First-principles data

1. sulvanite-type copper vanadium selenide: r²SCAN volume per atom 21.7 Å³ per atom
2. SrSn(AsO₄)₂ in No. 12: HSE volume per atom 14.5 Å³ per atom
3. Sc₆ZnTe₂ in No. 189: LDA volume per atom 20.7 Å³ per atom
4. HfFeGe in No. 189: r²SCAN volume per atom 15.6 Å³ per atom
5. Cs₂K in No. 139, treated as non-magnetic: r2SCAN+rVV10 volume per atom 101.8 Å³ per atom
6. SrIrBe in No. 129: vdW-DF3-opt2 volume per atom 24.1 Å³ per atom
7. CdGeAsP in No. 24: r2SCAN+rVV10 volume per atom 23.5 Å³ per atom
8. Sm3Ir3Zn in Cmcm: r²SCAN volume per atom 21.3 Å³ per atom
9. La₂O₂(O₂) in No. 12: r2SCANh volume per atom 15.4 Å³ per atom
10. face-centered cubic aluminum: r²SCAN volume per atom 15.9 Å³ per atom; vs measured: volume = 16.60 Å³/atom (diffraction)
11. SrYAgS3 in Cmcm: r2SCAN+rVV10 volume per atom 22.7 Å³ per atom
12. Pd₅ZnAl₂ in No. 55: r2SCAN+rVV10 volume per atom 14.1 Å³ per atom
13. Na₂CuFeO₄ in No. 10: HSE volume per atom 10.9 Å³ per atom
14. Ti₈O₁₃ in No. 148: r²SCAN volume per atom 11.4 Å³ per atom
15. K4SnSe4 in Pnma: r2SCAN+rVV10 volume per atom 34.0 Å³ per atom
16. Sc₂GeS in No. 141: HSE volume per atom 19.4 Å³ per atom
17. LuZnGaO4 in P21/m: r²SCAN volume per atom 11.9 Å³ per atom
18. Co₂MnAl in No. 225: r²SCAN volume per atom 11.3 Å³ per atom
19. Th2SiS in I41/amd: r²SCAN volume per atom 25.7 Å³ per atom
20. SrPdTl₂ in No. 63: r²SCAN volume per atom 25.9 Å³ per atom; vs measured: volume = 25.20 Å³/atom (273 K, diffraction)
21. SrSmAl4 in F-43m: r²SCAN volume per atom 22.0 Å³ per atom
22. NaPdPS₄ in No. 140: r2SCAN+rVV10 volume per atom 22.9 Å³ per atom; vs measured: volume = 23.33 Å³/atom (diffraction)
23. wurtzite gallium antimonide: HSEsol volume per atom 28.0 Å³ per atom
24. BaLa₃Te₄ in No. 166: r2SCAN+rVV10 volume per atom 35.7 Å³ per atom
25. CaGeSe2 in Pm: r2SCAN+rVV10 volume per atom 25.0 Å³ per atom
26. SrSnTeO₆ in No. 149: HSE volume per atom 14.6 Å³ per atom
27. NaAu₄In₂ in No. 140: r²SCAN volume per atom 21.9 Å³ per atom
28. rock-salt terbium bismuthide: r2SCAN+rVV10 volume per atom 31.2 Å³ per atom; vs measured: volume = 30.96 Å³/atom (diffraction)
29. CsTe₂O₆ in No. 166: r²SCAN volume per atom 15.8 Å³ per atom; vs measured: volume = 15.55 Å³/atom (298 K, diffraction)
30. UIr₃B₂ in No. 191: r²SCAN volume per atom 13.5 Å³ per atom; vs measured: volume = 13.24 Å³/atom (diffraction)
31. FeCoAl in No. 156: r²SCAN volume per atom 11.6 Å³ per atom
32. ScIr2B2 in I4/mmm: r²SCAN volume per atom 12.3 Å³ per atom